First-principles data

Nb2Hf3N5 in No. 166, at 3 GPa | r²SCAN | volume per atom: 11.1 Å³/atom
CuInOTe in No. 25 | r²SCAN | DOS near E_F (about ±0.2 eV): 0.285 states/eV per atom | average v_F: 4.097 10⁵ m/s
FeMnO3 in No. 161, at 12 GPa | PBE+U (remark: doubtful) | DOS near E_F (about ±0.2 eV): 0.443 states/eV per atom | spin polarization near the Fermi level: -18.21 %
B20 NiSi in P213 | PBE | DOS near E_F (about ±0.2 eV): 0.338 states/eV per atom
SnHfTe2Se2 in No. 5, -0.75% uniaxial strain along [100] | r²SCAN | reciprocal of the direction-averaged inverse hole effective mass: 0.674 m_0
HgTi2C2 in No. 99, -0.75% uniaxial strain along [110] | r²SCAN | DOS near E_F (about ±0.2 eV): 0.252 states/eV per atom
SnVS4 in No. 156, -0.5% biaxial strain in the (0001) plane | PET-OMat-S+D3(BJ) (machine-learned potential) | E(ε) − E(0): 0.447 meV per atom | mean biaxial stress (tension positive): -0.718 GPa
MnCd3As2I2 in No. 156, spins alternating (0001) planes | HSE06 | magnetic moment: 0.00 Bohr magnetons per atom
RhCo in P-6m2 | PBE | DOS near E_F (about ±0.2 eV): 1.200 states/eV per atom | average v_F: 3.429 10⁵ m/s | spin polarization near the Fermi level: -5.47 % | largest on-site spin moment: 1.859 μB
Pb2SnS2Te in Immm, -1.5% biaxial strain in the (001) plane | PBEsol | lattice parameter a: 4.183 Å | b-axis lattice constant: 5.958 Å | cell length c: 12.88 Å | density: 7.502 g/cm^3 | mean nearest-neighbour distance: 2.924 Å | min. Sn–1NN distance: 2.894 Å
antifluorite dimagnesium germanide | GW (G₀W₀@PBE) | computed bandgap: 0.56 eV [experiment: band gap 0.57 eV (optical indirect gap)]
ordered GaAs0.8Sb0.2 in No. 8, +4.5% uniaxial strain along [010] | HSE06@PBE | computed direct gap E_g,dir: 0.241 eV
alpha-aluminium | PBEsol | volume per atom: 16.2 Å³/atom [experiment: volume 16.41 Å³/atom (diffraction)]
ordered Hf0.5Zr0.5O2 in No. 59 | LDA | largest Zr–ligand distance in the first coordination shell: 2.324 Å
B2 ZnNi, -1.2% uniaxial strain along [001] | PBEsol | DOS near E_F (about ±0.2 eV): 0.568 states/eV per atom | average v_F: 4.883 10⁵ m/s | stress along the uniaxial loading direction (positive for tension): 0.148 GPa
cubic perovskite NbSrO3 in No. 221 | revPBE | volume per atom: 13.7 Å³/atom [experiment: NbSrO3 (Pnma): volume 13.07 Å³/atom (diffraction)]